Simulation summary

Task: estimate the MACE-MPA-0 (machine-learned potential) result for wurtzite gallium nitride (+1.5% (0001) biaxial strain).
Answer: volume 12.0 Å³ per atom
As measured, unstrained GaN (P63mc) has a volume of 11.52 Å³/atom (diffraction).

Task: estimate the PBEsol result for Pt3Hg3Sn2 (space group Pm).
Answer: volume 20.0 Å³ per atom

Q: What does SevenNet-0 (machine-learned potential) give for Zr3Nb2N5 (space group R-3m)?
A: The volume is 11.8 Å³ per atom.

Q: What does rev-vdW-DF2 give for Ge2S3Se (space group P3m1)?
A: The volume is 20.6 Å³ per atom.

Task: estimate the GFN1-xTB (tight binding) result for GeSi5N8 (space group Pm) (+0.75% (001) biaxial strain).
Answer: volume 11.7 Å³ per atom

Q: What does LDA give for Ga2AlNAs2 (space group P3m1)?
A: The volume is 18.0 Å³ per atom.

Task: estimate the PET-OMat-S (machine-learned potential) result for ZrSiC2 (space group P63mc) (-3% (10-10) biaxial strain).
Answer: volume 13.1 Å³ per atom

Task: estimate the PBE result for GeSb2Se4 (space group I-4m2).
Answer: volume 26.6 Å³ per atom